Computed values

## Fe1 Ni1 O6 Ti2 (P1, triclinic)
r2SCAN+U results
volume per atom: 10 A^3/atom

## (10-14)-oriented Mg1 S2 Zr1 surface (P63/mmc, hexagonal)
r2SCAN meta-GGA results
work function: 3.2 eV

## Ir2 Mg1 O8 Rh1 (Immm, orthorhombic)
r2SCAN meta-GGA results
volume per atom: 11 A^3/atom

## Al4 B9 Sc6 (P-3m1, trigonal), neutral aluminum vacancy defect, aluminum-rich environment
r2SCAN meta-GGA results
defect formation enthalpy ΔHf: 0.5 eV

## (1 -1 0)-oriented O6 Pt1 V2 surface (P-1, triclinic), on: cation
r2SCAN meta-GGA results
CO adsorption energy at a metal or metalloid cation site: -0.41 eV
H2O adsorption energy at a metal or metalloid cation site: -0.98 eV
E_ads(CO) − E_ads(H2O) on a metal or metalloid ion: 0.56 eV

## As1 S3 Sc1 (Pnma, orthorhombic)
HSE06 hybrid DFT results
total magnetic moment per atom: 0.0 μB per atom

## (3 1 0)-oriented F4 I1 Nb2 surface (Im-3m, cubic)
r2SCAN+rVV10 results
surface energy σ: 0.3 J/m2

## (0 1 1)-oriented Cu1 Ho2 Ni2 surface (Immm, orthorhombic), spin-unpolarized
r2SCAN meta-GGA results
surface energy σ: 1.4 J/m2

## delafossite CuAlO2 (R-3m, rhombohedral)
r2SCAN meta-GGA results
compression modulus: 190 GPa
lab value: bulk modulus 200 GPa (high-pressure X-ray diffraction)

## Ca2 Cl5 Cs1 (Cmmm, orthorhombic)
r2SCAN+rVV10 results
volumetric mass density: 2.70 g/cm³
energy relative to competing phases: 32 meV/atom
cohesive energy of the solid: 4.17 eV per atom

## Cu3TaTeS3 (R3m)
HSE06 hybrid DFT results
theoretical E_gap: 2.5 eV

## monticellite (CaMgSiO4) (Pnma)
r2SCAN meta-GGA results
volume per atom: 12 A^3/atom
lab value: volume 12.24 Å³/atom (diffraction)

## Ge1 Nd6 O24 V5 (Imm2, orthorhombic)
r2SCAN meta-GGA results
volumetric mass density: 4.99 g/cm³
energy relative to competing phases: 41 meV/atom

## Al1 In3 O6 (R3, rhombohedral)
HSE06 hybrid DFT results
theoretical E_gap: 3.4 eV

## Hf5 S18 Sb3 Ta1 Tl2 (P321, trigonal)
r2SCAN meta-GGA results
volumetric mass density: 4.63 g/cm³
cohesive energy of the solid: 4.80 eV per atom

## Ag7 F4 Pt1 (P3m1, trigonal), spin-unpolarized
r2SCAN meta-GGA results
volume per atom: 15 A^3/atom

## O48 Po1 Te15 (R-3, rhombohedral)
r2SCANh results
volume per atom: 12 A^3/atom

## BaTm2O4 (Pnma), (001) surface
r2SCAN meta-GGA results
surface energy σ: 1.0 J/m2

## scheelite-type LuPO4
r2SCAN meta-GGA results
ΔEf: -3.2 eV per atom
lab value: LuPO4 (I41/amd): formation enthalpy -1956 kJ/mol (powder, 298.15 K, oxide-melt solution calorimetry)

## AcCuSb2 (I4/mmm), (101) surface
GGA-PBEsol results
work function: 4.2 eV

## (0 0 1)-oriented Fe1 Pd1 surface (P4/nmm, tetragonal), slab: large
r2SCAN meta-GGA results
ΔE_F* (r2SCAN): 0.01 eV

## HfVTe (P4/nmm)
r2SCAN+rVV10 results
ΔEf: -0.4 eV per atom

## B1 Ca1 Pd6 Y1 (F-43m, cubic)
r2SCAN meta-GGA results
volumetric mass density: 8.99 g/cm³
energy relative to competing phases: -25 meV/atom
cohesive energy of the solid: 4.91 eV per atom
DOS at the Fermi level: 0.23 per eV per atom

## F2 Sc1 (P21/c, monoclinic)
r2SCAN meta-GGA results
maximum local magnetic moment: 0.52 Bohr magnetons
magnetization: 0.00 T
FM stabilisation energy against the most favourable competing order: -2 meV per magnetic atom

## Ag2ScInS4 (P2/m)
r2SCAN+rVV10 results
total magnetic moment per atom: 0.0 μB per atom

## Cu3 Mn1 Rb6 S8 Se4 Ta2 (Fddd, orthorhombic), neutral copper vacancy defect, copper-rich environment
r2SCAN meta-GGA results
defect formation enthalpy ΔHf: 1.5 eV

## Ag1 Mg31 N32 Nb1 Ti7 (P1, triclinic)
r2SCANh results
total magnetic moment per atom: 0.0 μB per atom

## Be1 Lu2 O4 (Pnma, orthorhombic)
HSE06 hybrid DFT results
theoretical min. direct gap: 5.46 eV
theoretical energy gap including spin-orbit interaction: 5.43 eV

## H2 O4 Si1 Sr1 (Cc, monoclinic)
derived from a search for surface states (r2SCAN) results
semilocal Eg(surface)/Eg(bulk): 88 %

## LaHfTaO6 (Pna21), (100) surface, against: SiC
HSE06, as a correction to r2SCAN results
ionisation energy calculated with HSE06: 7.50 eV
electron affinity (EA) from the HSE06 hybrid functional: 1.74 eV

## O6 Sb2 Sn1 Te1 (C2/m, monoclinic)
r2SCAN meta-GGA results
theoretical min. direct gap: 2.72 eV

## (0001)-oriented Bi5 Ge1 Pt3 surface (P31m, trigonal)
r2SCAN+rVV10 results
surface energy σ: 0.5 J/m2